Computed values

Compound & Symmetry & Case & Theory & Remark & Result & experiment \\
\hline
KAgO & I4/mmm & - & PBE & - & calculated density 3.904 g/cm³; ⟨d_NN⟩ 2.292 Å; unit cell dimension a 9.992 Å; length of lattice vector c 5.554 Å; mean K-site bond distance (CN = 4) 2.762 Å & a = 9.925, c = 5.458 Å (diffraction); KAgO (tetragonal, I-4): density 4.04 g/cm³ (X-ray density) \\
VH2 & Fm-3m, cubic & constrained to the TiH2 lattice & r2SCAN & - & DOS near E_F (about ±0.2 eV) 0.388 states/eV per atom; average electron speed at the Fermi level 3.599 10⁵ m/s; spin polarization near the Fermi level 27.30 %; maximum local spin moment 1.647 Bohr magnetons & - \\
TaWCo6 & P-6m2 & - & PET-OMat-S (machine-learned potential) & - & elastic stiffness constant C44 109.0 GPa; polycrystalline Poisson's ratio ν (Hill average) 0.282; longitudinal wave velocity of the polycrystalline aggregate 5.671 km s⁻¹; polycrystalline transverse sound velocity 3.124 km s⁻¹; Debye temperature Θ_D from the average sound velocity 455.9 K & - \\
Cr3MnP4O16 & Pm & - & PBE+U & - & net spin moment 0.54 Bohr magnetons per atom & - \\
Sr2TiBiSe6 & P4/mmm, tetragonal & - & SevenNet-l3i5 (machine-learned potential) & - & lowest zone-center optical phonon frequency (negative if imaginary) -145.3 cm^-1 & - \\
Pb4Bi2PN & Amm2, orthorhombic & - & r²SCAN+SOC & doubtful: it includes the strain energy of another functional's geometry & ΔH_f 0.32 eV atom⁻¹ & - \\
ordered GaP0.75As0.25 & Amm2, orthorhombic & - & LDA & - & reciprocal of the direction-averaged inverse hole effective mass 0.175 m0 & - \\
ordered Cd0.75Zn0.25Se & Pm, monoclinic & ε_[100] = +2.4%, uniaxial & PBEsol & - & conduction-band effective mass 0.06 m0 & - \\
SrMgSeTe & R3m, rhombohedral & - & revPBE+D3(BJ) & - & theoretical direct band gap 2.201 eV & - \\
Fe3Co2Ni7 & Pmm2 & +1.2% biaxial strain in the (001) plane & PBEsol & - & V/N 10.7 Å³ per atom & - \\
ZrSiTe & P4/nmm, tetragonal & - & LDA & - & V/N 20.8 Å³ per atom & volume 21.66 Å³/atom (295 K, diffraction) \\
GeMoP2F4 & Amm2, orthorhombic & - & PET-MAD-S 1.6+D3(BJ) (machine-learned potential) & without LO-TO splitting & maximum zone-center phonon frequency (no LO-TO splitting) 672 cm^-1 & - \\
InAs & Cmcm, orthorhombic & - & PBEsol & - & calculated density 6.785 g/cm³; ⟨d_NN⟩ 2.699 Å; unit cell dimension a 5.666 Å; lattice parameter b 5.667 Å; length of lattice vector c 17.35 Å; shortest In–X distance (X any atom) 2.766 Å & InAs (zincblende, F-43m): density 5.667 g/cm³ \\
Fe2Ni2O & Cmmm & - & LDA & - & net spin moment 1.43 Bohr magnetons per atom & - \\
B-Nb2O5 & - & ε_[010] = +0.8%, uniaxial & PBEsol & - & V/N 12.0 Å³ per atom & unstrained Nb2O5 (C2/c): volume 11.91 Å³/atom (diffraction) \\
Sr3SiSe & P3m1, trigonal & - & PBE+D3(BJ) & - & reciprocal of the direction-averaged inverse hole effective mass 0.520 m0 & - \\